DFT results

Ga2Na2O2SSe (Pm), +2% biaxial strain in the (001) plane, other dimensions held by mBJ => theoretical Eg 4.3 eV
HfPtAu2 (P4/mmm) by HSE06 hybrid DFT => second-order elastic constant C13 158.9 GPa, second-order elastic constant C33 174.4 GPa, second-order elastic constant C44 4.19 GPa, Poisson's ratio from the Hill-averaged bulk and shear moduli 0.483, isotropic aggregate VP 3.171 km/s, transverse sound velocity vt of the polycrystalline aggregate 0.568 km/s
Au3Cu5 (Cmmm), +2.4% biaxial strain in the (001) plane by HISS+SOC => theoretical Eg 0.0 eV
Cu2Ga2S3Se (R3m) by r2SCAN+D3(BJ) => average volume per atom 20 A^3/atom
A15 IrV3 (Pm-3n) by r2SCAN+SOC => average volume per atom 13 A^3/atom; vs observed: volume = 13.70 Å³/atom (diffraction)
Cl2PtTe (P-1) by GAM => me* 0.55 mₑ
BaLa2Se4 (Fd-3m) by MN15 => theoretical smallest direct gap 4.403 eV
PtAg5 (P2/m) by MS1 => density of electronic states g(E) within roughly 0.4 eV on either side of the Fermi level 0.275 states/eV per atom
Ru2SiV (Fm-3m) by DFT (PBEsol) (remark: not the ground state) => net magnetization 0.2 μB per atom
In2Mg3O6 (R3m) by evGW0@r2SCAN => theoretical Eg 3.2 eV
GeSi5Sn4 (Imm2) by SevenNet-l3i5 (machine-learned potential) => average volume per atom 26 A^3/atom
wurtzite GaN (P63mc) by Tersoff (force field) (remark: without LO-TO splitting) => highest phonon wavenumber at q = 0 (without LO–TO splitting) 788 cm⁻¹; vs observed: highest zone-centre phonon = 692 cm⁻¹ (300 K, inelastic x-ray scattering)